Compound & Symmetry & System & Theory & Remark & Result & experiment \\
\hline
orthorhombic BaTiO3 & - & As_O (next to 2 Ti), 1/24 substitution & hybrid DFT (HSE06) & - & calculated largest gap near EF 1.057 eV; calculated energy gap between occupied and unoccupied states 1.057 eV; M_tot per cell 1 Bohr magnetons; largest local magnetic moment (spin contribution) 0.412 Bohr magnetons & undoped BaTiO3 (tetragonal, P4mm): band gap 3.3 eV \\
NaY3SiS7 & P63, No. 173 & neutral Na_i, supercell size: 24 atoms & DD-r2SCANH & doubtful: a hybrid seldom loses a moment, so this one has probably kept a false state from its start & calculated largest gap near EF 2.868 eV; calculated energy gap between occupied and unoccupied states 0.000 eV; M_tot per cell 0.000 Bohr magnetons; largest local magnetic moment (spin contribution) 0.005 Bohr magnetons & - \\
CdZn3Se2Te2 & Amm2, No. 38 & neutral V_Cd, supercell size: 32 atoms & hybrid DFT (HSE06) & - & calculated largest gap near EF 0.907 eV; calculated energy gap between occupied and unoccupied states 0.907 eV; M_tot per cell 0.000 Bohr magnetons; largest local magnetic moment (spin contribution) 0.000 Bohr magnetons & - \\
Y6Sc6ON11 & P-1, No. 2 & near pair & hybrid DFT (HSE06) & - & calculated largest gap near EF 1.045 eV; calculated energy gap between occupied and unoccupied states 0.000 eV & - \\
Ba2HgSbBi & Cmc21 & S substituting for Sb, 1 in 6 & hybrid DFT (HSE06) & - & calculated largest gap near EF 0.243 eV; calculated energy gap between occupied and unoccupied states 0.000 eV & - \\
WMo2SnS8 & P-6m2, No. 187 & neutral S_Mo, supercell size: 48 atoms & HISS+SOC & doubtful: the run may have ended in a false, metastable or unconverged electronic or spin state & calculated largest gap near EF 0.215 eV; calculated energy gap between occupied and unoccupied states 0.215 eV & - \\
chalcopyrite AgGaS2 & I-42d & - & AM05 & - & calculated largest gap near EF 1.078 eV; calculated energy gap between occupied and unoccupied states 1.078 eV & band gap 2.7 eV (77 K, photoluminescence excitation) \\
SO3 & P21/c & Cu substituting for S, 12.5% Cu & hybrid DFT (HSE06) & - & calculated largest gap near EF 3.808 eV; calculated energy gap between occupied and unoccupied states 1.226 eV; M_tot per cell 3 Bohr magnetons; largest local magnetic moment (spin contribution) 1.334 Bohr magnetons & - \\